First-principles data

Crystal  Space group  Case  Functional  Remark  Result  experimental value
AsBiLa₂  P4/mmm  -  HSE06  -  near-Fermi-level density of states (DOS, window half-width ≈ 0.2 eV) 0.055 states/eV per atom  -
Ga₂PbPt₂  P6₃/mmc  -  HSE06  -  near-Fermi-level density of states (DOS, window half-width ≈ 0.2 eV) 0.282 states/eV per atom  -
B₂O₆SiZn  R3̄  -  GAM  -  average volume per atom 9 Å³/atom  -
Ba₂S₄Si  Ama2  -  r²SCAN  -  effective mass of electrons 0.89 m_0  -
B₅CSm  P4mm  biaxially strained by +1% in the (001) plane  SevenNet-l3i5 (machine-learned potential)  -  strain energy 2.120 meV/atom; direction-averaged in-plane stress σip (positive for tension) 3.443 GPa  -
Ag₃LaSb₂  P3̄m1  -  B3LYP  doubtful  theoretical Eg 0.5 eV  -
Al₂AsB₂N₃  Imm2  -  rev-vdW-DF2  -  effective mass of electrons 0.47 m_0  -
C₆H₅NO₃  P2₁/m  at 1 GPa  r2SCAN+D3(BJ)  -  average volume per atom 9 Å³/atom  C6H5NO3 (P21/m) at ambient pressure: volume = 9.91 Å³/atom (125 K, diffraction)
Cl₆MnRh  C2  parallel (FM) spin order  rev-vdW-DF2  -  magnetic moment per atom 0.5 μB per atom  -
Ga3AsTe3  R3m  at 1.5 GPa  r²SCAN  doubtful: it relaxed to a cell whose proportions differ from the given one's by over 8%  near-Fermi-level density of states (DOS, window half-width ≈ 0.2 eV) 0.076 states/eV per atom  -
tetragonal O₃SnSr  I4/mcm  under uniaxial strain of -3.6% in the [110] direction  r2SCAN+D3(BJ)  -  median energy of optical transitions 9.813 eV  -
Ag₂HfS₂Se  C2/m  under uniaxial strain of +2% in the [010] direction  r²SCAN  -  direction-averaged hole mass mh (harmonic mean) 0.728 m_0; strain energy 1.765 meV/atom; uniaxial stress (tension positive) 1.266 GPa  -